1. methane (CH4) (space group #15), at 8 GPa: PBEsol+D3(BJ) (remark: without LO-TO splitting) highest optical phonon frequency at Γ 3164 cm-1
2. Pt5Se6Te4 (space group P3m1): rVV10 (remark: without LO-TO splitting) highest optical phonon frequency at Γ 189 cm-1
3. TaRuP (space group #216): PET-MAD-S 1.6+D3(BJ) (machine-learned potential) (remark: without LO-TO splitting) highest optical phonon frequency at Γ 306 cm-1
4. Mg6TiO8 (space group #225): PBEsol (remark: without LO-TO splitting) highest optical phonon frequency at Γ 650 cm-1
5. Ag2HgGeTe4 (space group #82): LDA (remark: without LO-TO splitting) highest optical phonon frequency at Γ 212 cm-1
6. nickel metasilicate (NiSiO3) (space group #148), on the lattice of NiGeO3: HSEsol (remark: without LO-TO splitting) highest optical phonon frequency at Γ 736 cm-1
7. copper aluminum diselenide (CuAlSe2) (space group #84): PBEsol (remark: without LO-TO splitting) highest optical phonon frequency at Γ 426 cm-1
8. Ta2Se (space group #129), +2% biaxial strain in the (001) plane: rVV10 (remark: without LO-TO splitting) highest optical phonon frequency at Γ 208 cm-1
9. TaNbCo4Al6 (space group I4/mmm), -0.5% biaxial strain in the (100) plane: PET-OMAD-S (machine-learned potential) (remark: without LO-TO splitting) highest optical phonon frequency at Γ 394 cm-1
10. ScMg2 (space group #63): r2SCAN (remark: without LO-TO splitting) highest optical phonon frequency at Γ 265 cm-1
11. Fe3SnAl2 (space group #123): HSE03 (remark: doubtful; without LO-TO splitting) highest optical phonon frequency at Γ 295 cm-1
12. B2 CoGa (space group #221), +4.5% shear strain between [001] and [110]: SevenNet-l3i5 (machine-learned potential) (remark: without LO-TO splitting) highest optical phonon frequency at Γ 273 cm-1
13. Li2SiSe3 (space group #44), on the lattice of Li2GeSe3: HSE06 (remark: without LO-TO splitting) highest optical phonon frequency at Γ 481 cm-1
14. CoAl5 (space group P4/mmm): MACE-MPA-0 (machine-learned potential) (remark: without LO-TO splitting) highest optical phonon frequency at Γ 282 cm-1
15. Mg4ZnS2Se3 (space group Imm2): r2SCAN (remark: without LO-TO splitting) highest optical phonon frequency at Γ 369 cm-1
16. Ca2PdAu (space group #225), +0.5% biaxial strain in the (110) plane: HSE06 (remark: without LO-TO splitting) highest optical phonon frequency at Γ 209 cm-1
17. Cd3ZnSe4 (space group #160): PET-OMat-S+D3(BJ) (machine-learned potential) (remark: without LO-TO splitting) highest optical phonon frequency at Γ 221 cm-1
18. CaPdSn (space group P4/nmm), on the lattice of CaNiSn: r2SCAN (remark: without LO-TO splitting) highest optical phonon frequency at Γ 215 cm-1
19. Cs2KCo3Se6 (space group #12): r2SCAN (remark: without LO-TO splitting) highest optical phonon frequency at Γ 269 cm-1
20. TiRh5 (space group #65): PET-MAD-S 1.6 (machine-learned potential) (remark: without LO-TO splitting) highest optical phonon frequency at Γ 245 cm-1
21. Mn5Si (space group #155): PBEsol (remark: without LO-TO splitting) highest optical phonon frequency at Γ 404 cm-1
22. B2NP (space group #156), at 4 GPa: PBEsol (remark: without LO-TO splitting) highest optical phonon frequency at Γ 978 cm-1
23. bismuth antimonide (BiSb) (space group #160): r2SCAN (remark: without LO-TO splitting) highest optical phonon frequency at Γ 135 cm-1
24. AlB2PAs2 (space group #44): PBEsol (remark: without LO-TO splitting) highest optical phonon frequency at Γ 711 cm-1
25. α-gallium oxide (space group #167): r2SCAN (remark: without LO-TO splitting) highest optical phonon frequency at Γ 700 cm-1 [expt.: Ga2O3 (corundum, R-3c): highest zone-centre phonon 686.7 cm⁻¹ (film, Raman scattering)]
26. ilmenite-type zinc metastannate (space group #148): HSE06 (remark: without LO-TO splitting) highest optical phonon frequency at Γ 646 cm-1
27. MgNa2SiSe4 (space group I-42m), on the lattice of MgAg2SiSe4: r2SCAN (remark: without LO-TO splitting) highest optical phonon frequency at Γ 441 cm-1
28. HfCu3S4 (space group #121): PBEsol (remark: without LO-TO splitting) highest optical phonon frequency at Γ 356 cm-1
29. LaCu2InO4 (space group #164), -3% biaxial strain in the (0001) plane: HISS+SOC (remark: without LO-TO splitting) highest optical phonon frequency at Γ 742 cm-1
30. titanium monosilicide (TiSi) (space group #63): PBEsol (remark: without LO-TO splitting) highest optical phonon frequency at Γ 463 cm-1
31. Fe2Co (space group I4/mmm), at 12 GPa: r2SCAN (remark: without LO-TO splitting) highest optical phonon frequency at Γ 356 cm-1
32. SbNO (space group #9): BEEF-vdW (remark: without LO-TO splitting) highest optical phonon frequency at Γ 812 cm-1